First-principles data

* NbSSe (space group P-3m1), sheet, 4 layers: vdW-DF-cx work function 5.75 eV
* delafossite PdCoO2 (space group R-3m), (11-20) surface, 7.2 Å film: PBEsol+U work function 4.89 eV [observed: PdCoO2 (R-3m): work function = 7.8 eV (single crystal, (0001) face, scanning tunnelling microscopy)]
* Ga4Ni3 (space group C2/m, monoclinic), (001) facet, film thickness 4.6 Å: PBE work function 4.39 eV
* ordered Hf0.5Zr0.5S1.5Te0.5 (space group Cm, monoclinic), 2D slab, 1 layer thick: rVV10 (remark: doubtful) work function 5.13 eV
* WN, film with its surfaces parallel to the (10-10) planes, thickness t ≈ 8 Å: r²SCAN work function 4.36 eV
* ZrTiN (space group Pmn21), (100) surface, 6.4 Å film: PBE work function 3.08 eV
* CuAuTe (space group Cmcm), (010) surface, 13.3 Å film: LDA work function 4.39 eV
* BiIn, film with its surfaces parallel to the (100) planes, thickness ~12 Å, Sb replacing the outermost Bi atoms: PBEsol work function 4.24 eV
* Bi2Cu (space group I4/mcm, tetragonal), (101) facet, film thickness 11.0 Å: LDA work function 4.30 eV
* ordered Zr0.5Ti0.5N (space group R-3m, rhombohedral), (11-20) facet, film thickness 4.7 Å: PBEsol work function 3.08 eV
* vacancy-ordered double perovskite WCs2Cl6, (110) facet, film thickness 7.2 Å: r²SCAN work function 4.19 eV
* Ru2NbTi, film with its surfaces parallel to the (110) planes, thickness ~9 Å, Pt replacing the outermost Ru atoms: PBE work function 4.19 eV
* ordered Ga0.25Al0.75 (space group P2_1/m, monoclinic), (100) facet, film thickness 19.9 Å: PBE work function 4.22 eV
* IrMn3, film with its surfaces parallel to the (0001) planes, thickness ~8 Å, Mg replacing the outermost Mn atoms: PBEsol work function 4.23 eV
* CV2 (space group P-3m1), (11-20) surface, 4.3 Å film: PBEsol work function 3.92 eV
* TaZrC2 (space group P4/mmm, tetragonal), (110) facet, film thickness 4.6 Å: LDA work function 3.44 eV